DFT results

In the lab, unstrained Al2S3 (α, P61) shows a band gap of 4.1 eV (300 K). TASK gives Al2S3 (I41md) (on the lattice of Ga2S3) a computed smallest direct gap of 4.601 eV.
GGA-PBEsol predicts that Ca2CdZnO4 (I-42m) has a lowest optical phonon at the zone centre (negative if imaginary) of 105.8 cm⁻¹.
HSE06+D3(BJ) predicts that monoclinic AsS2 (C2/m) has a computed band gap of 1.5 eV.
HISS gives tetragonal Li4CuSi (P4/mmm) (on the lattice of Au4CuSi) a computed band gap of 0.0 eV.
optB88-vdW predicts that rhombohedral LiSc2NbO6 (R3) (+3% biaxial strain in the (0001) plane) has a computed band gap of 3.7 eV.
PET-OMat-S (machine-learned potential) gives hexagonal Ba2Zn2SiPb (P-6m2) a lowest optical phonon at the zone centre (negative if imaginary) of 16.14 cm⁻¹.
PET-MAD-S 1.6 (machine-learned potential) predicts that HfZr2Al (I4/mmm) has an energy of formation of -0.2 eV per atom.
GGA-PBEsol predicts that cubic MgY2Ag (Fm-3m) has a resistivity at 300 K of 53 μΩ cm.
HSE gives orthorhombic ZrNi5 (Cmmm) (+0.8% uniaxial strain along [010]) a volume of 12 Å³ per atom.
GGA-PBEsol gives NaRa2O6Cl (Fm-3m) a bulk modulus of 90 GPa.
GGA-PBEsol predicts that tetragonal V4WRu (P4/mmm) has a volume of 13 Å³ per atom.
Experiment gives unstrained Ni0.5Pt0.5 (alloy, Fm-3m) an ordered moment of 0.28 μB (for Ni, magnetic diffuse neutron scattering). optB86b-vdW gives rhombohedral PtNi (R-3m) (on the lattice of CuNi) a density of states within about 0.2 eV of the Fermi level of 1.346 states/eV per atom, a mean Fermi velocity of 3.728 10⁵ m/s, a spin polarisation near the Fermi level of -47.30 % and a largest spin moment on one atom of 0.590 μB.
GGA-PBEsol predicts that cubic CaIn2O4 (calcium indium oxide) (Fd-3m) has a mean electron mass of 0.30 electron masses.
r2SCAN+rVV10 gives trigonal FrRb2H3 (P-3m1) a volume of 28 Å³ per atom.
LDA predicts that orthorhombic Zr4SnGe (Imma) has a density of states within about 0.4 eV of the Fermi level of 0.791 states/eV per atom.
r²SCAN gives Sr2ZnO2Br2 (C2/m) (-1% biaxial strain in the (100) plane) a volume of 22 Å³ per atom.